Calculated properties

Mg2(SO4)S (P2221)
functional: r2SCAN+rVV10
net magnetic moment μ: 0.0 Bohr magnetons per atom

Gd4LiH3Br8 (Pm)
functional: r2SCAN
net magnetic moment μ: 0.0 Bohr magnetons per atom

Ag3LaSb2 (P-3m1)
functional: r2SCAN+rVV10
net magnetic moment μ: 0.0 Bohr magnetons per atom

MnCo3 (P4/mmm)
functional: r2SCAN
net magnetic moment μ: 2.3 Bohr magnetons per atom
experimental value: Co0.75Mn0.25 (alloy, Fm-3m): saturation moment per atom 0.5 μB (magnetisation)

CoMnP2 (Pmn21)
functional: r2SCAN
net magnetic moment μ: 0.0 Bohr magnetons per atom

crednerite MnCuO2
functional: r2SCAN
net magnetic moment μ: 0.0 Bohr magnetons per atom

GaBiO2 (P63/mmc)
functional: r2SCAN+rVV10
net magnetic moment μ: 0.0 Bohr magnetons per atom

GaNi6Co (P-6m2)
functional: PBEsol
net magnetic moment μ: 0.5 Bohr magnetons per atom

Sn2SiO6 (P42/mnm)
functional: r2SCAN+rVV10
net magnetic moment μ: 0.0 Bohr magnetons per atom

SnOS (C2/c)
functional: r2SCAN+rVV10
net magnetic moment μ: 0.0 Bohr magnetons per atom

GaCu3O3 (R-3m)
functional: r2SCAN
net magnetic moment μ: 0.0 Bohr magnetons per atom

GaSi3N5 (Pna21)
functional: r2SCAN
net magnetic moment μ: 0.0 Bohr magnetons per atom

MoScSbO6 (Cmmm)
functional: r2SCAN+rVV10
remark: the magnetic order is undecided
net magnetic moment μ: 0.0 Bohr magnetons per atom

MoCrO5 (P-1)
functional: r2SCAN+rVV10
net magnetic moment μ: 0.0 Bohr magnetons per atom

Ni2FeRuO6 (R3)
functional: r2SCAN+U
net magnetic moment μ: 0.2 Bohr magnetons per atom

FeMnN2 (I-42d)
functional: r2SCAN
net magnetic moment μ: 0.2 Bohr magnetons per atom